Computed values

## magnesium aluminate (MgAl2O4) [C2/m]
r2SCAN meta-GGA results
volume: 12.4 Å³/atom
lab value: MgAl2O4 (Fd-3m): volume 9.42 Å³/atom (diffraction)

## LaNiInRuO6 [P2_1]
r²SCAN+U results
volume: 11.6 Å³/atom